Computed values

Formula  Symmetry  Case  Method  Remark  Result  measured
orthorhombic In3Ga  #65  under an applied pressure of 3 GPa  DFT-PBEsol  -  V/N 22.4 Å^3/atom  -
monoclinic Cu2In3  #12  under an applied pressure of 7.5 GPa  r²SCAN+D3(BJ)  -  calculated VBM–CBM gap 0.00 eV  -
hexagonal Ru3Rh  #187  biaxially strained by -1.5% in the (0001) plane  DFT-PBE  -  N(E) within ~0.2 eV of E_F 0.887 states/eV per atom; average electron speed at the Fermi level 5.301 10⁵ m/s; total energy per atom referenced to zero strain 11.76 meV/atom; average in-plane normal stress (+ tensile, − compressive) -9.848 GPa  -
hexagonal ZrWC2  #187  biaxially strained by +2% in the (0001) plane  DFT-PBEsol  -  cell parameter a 3.095 angstrom; unit cell dimension c 5.742 angstrom; ρ_calc 10.43 g cm⁻³; mean nearest-neighbour (NN) spacing 2.252 angstrom; shortest Zr–neighbor distance in the first coordination shell 2.381 angstrom; largest Zr–ligand distance in the first coordination shell 2.381 angstrom  -
W2MoReTe8  Pm  -1.6% uniaxial strain along [100]  PBE+D3(BJ)  -  N(E) within ~0.4 eV of E_F 0.358 states/eV per atom; total energy per atom referenced to zero strain 2.861 meV/atom; uniaxial stress (+ tensile, − compressive) -2.248 GPa  -
In3GaP4  Cm  +0.5% uniaxial strain along [001]  DFT (LDA)  -  calculated VBM–CBM gap 0.41 eV  In0.75Ga0.25P (P63mc): band gap = 1.6 eV (nanostructure, 10 K, photoluminescence assigned to band-to-band emission)
trigonal AuCuSnBi  #156  biaxially strained by +2% in the (11-20) plane  DFT-PBE  -  cell parameter a 4.485 angstrom; unit cell dimension c 5.480 angstrom; ρ_calc 10.47 g cm⁻³; mean nearest-neighbour (NN) spacing 2.756 angstrom; shortest Cu–neighbor distance in the first coordination shell 2.665 angstrom; largest Cu–ligand distance in the first coordination shell 2.865 angstrom  -
zinc-blende CdTe  -  in the unit cell of HgTe  PBE+D3(BJ)  without LO-TO splitting  ω_max(Γ) 139 1/cm  unstrained CdTe (F-43m): highest zone-centre phonon = 141 cm⁻¹ (Raman scattering)
orthorhombic SiC  #44  -  DFT-PBE  -  N(E) within ~0.2 eV of E_F 0.245 states/eV per atom  -
zinc-blende SnGe  -  biaxially strained by +3% in the (001) plane  DFT (LDA)  without LO-TO splitting  ω_max(Γ) 228 1/cm  -
orthorhombic TiNb  #59  -  MACE-MPA-0 (machine-learned potential)  -  E_form 0.10 eV atom⁻¹  -
tetragonal SiSe2  #122  -  DFT-PBE  -  V/N 27.5 Å^3/atom  SiSe2 (Ibam): volume = 28.25 Å³/atom (diffraction)